DFT results

LDA predicts that BeCu2SnTe4 (I-4) (remark: doubtful: it includes the strain energy of another functional's geometry) has an E_f of -0.14 eV atom⁻¹. revTPSS predicts that Ti3Ge (Pm-3n) (on the lattice of Ti3Sn) has a total magnetic moment per atom of 0.22 μB per atom. HSE predicts that Al4As3Sb (Pmm2, No. 25) (at a pressure of 4.5 GPa) has a calculated direct band gap of 1.404 eV. HSE gives Na2GaAlO4 (sodium gallium aluminum oxide) (I-4, No. 82) a calculated direct band gap of 5.417 eV. LDA gives RuPt3 (P4/mmm) a V/N of 14.3 A^3/atom. HSE gives LaGa2Sb (lanthanum gallium antimonide) (P4/mmm, No. 123) (remark: doubtful) a mean Fermi speed of 6.351 10⁵ m/s. Measurements on YbAgSb (Pnma) find a volume of 24.57 Å³/atom (diffraction). PET-OMat-S (machine-learned potential) predicts that YbAgSb (ytterbium silver antimonide) (F-43m, No. 216) has a V/N of 25.2 A^3/atom. HSE predicts that LiSe (lithium selenide) (Cmce, No. 64) has a calculated band gap Eg of 1.70 eV. GGA-PBEsol predicts that herzenbergite (stannous sulfide) (at a pressure of 1.5 GPa) (remark: without LO-TO splitting) has a highest phonon wavenumber at q = 0 (without LO–TO splitting) of 279 cm-1. GGA-PBEsol predicts that Na2LiTlI4 (sodium lithium thallium iodide) (Cmmm, No. 65) (+1% equibiaxial strain in (010)) has a static εr of 14.1. GGA-PBEsol gives HfTiMoCu (F-43m) a D(E) averaged from about 0.2 eV below to about 0.2 eV above EF of 0.751 states/eV per atom, a mean Fermi speed of 3.773 10⁵ m/s, a VRH shear modulus G of 61.97 GPa, a Hill-averaged Young's modulus of 165.0 GPa, a second-order elastic constant C11 of 225.6 GPa and a second-order elastic constant C12 of 132.1 GPa. N12 predicts that BaSb2O6 (Pbam) (remark: without LO-TO splitting) has a highest phonon wavenumber at q = 0 (without LO–TO splitting) of 758 cm-1. HSE gives ZrNiCu4 intermetallic (F-43m, No. 216) a ν (Hill average) of 0.363, a longitudinal sound velocity vl (polycrystalline) of 4.934 km s⁻¹, a polycrystalline transverse sound velocity of 2.288 km s⁻¹ and a Debye temperature derived from elastic moduli of 324.5 K. GGA-PBEsol gives Be4Se3O (P-43m) (on the lattice of Be4S3O) a lowest zone-center optical phonon frequency (negative if imaginary) of 137.7 cm-1, an average high-frequency dielectric constant of 6.565, a long-wavelength index of refraction (isotropic average) of 2.562 and a Δn (ne − no) of 0.000. optB86b-vdW gives Sb2S2Se (R-3m, No. 166) (remark: without LO-TO splitting) a highest phonon wavenumber at q = 0 (without LO–TO splitting) of 271 cm-1. r²SCAN predicts that Ge3Si3C2 (Pmm2, No. 25) (remark: without LO-TO splitting) has a highest phonon wavenumber at q = 0 (without LO–TO splitting) of 635 cm-1. r²SCAN predicts that CdSiF6 (R-3, No. 148) (remark: doubtful) has an orientationally averaged effective hole mass (harmonic average) of 2.674 mₑ. GGA-PBEsol gives LuPdSi (lutetium palladium silicide) (P63/mmc, No. 194) (remark: doubtful) a D(E) averaged from about 0.2 eV below to about 0.2 eV above EF of 0.561 states/eV per atom. r²SCAN gives AgZnAsS4 (I-4, No. 82) a V/N of 21.8 A^3/atom. vdW-DF2 predicts that Ge3In2S6 (R3m, No. 160) has a calculated band gap Eg of 0.00 eV. MS0 predicts that CdGeTeO6 (P312, No. 149) has a calculated direct band gap of 2.824 eV. GGA-PBEsol gives Cs2SeF4Cl2 (I4/m) (remark: doubtful: the result may have an error that comes from the set-up or the analysis) a K0 of 3 GPa. HSE gives Ti3V intermetallic (Cmcm, No. 63) a calculated band gap Eg of 0.00 eV. r²SCAN gives MgMoN2 (magnesium molybdenum nitride) (P63/mmc, No. 194) (remark: without LO-TO splitting) a highest phonon wavenumber at q = 0 (without LO–TO splitting) of 794 cm-1.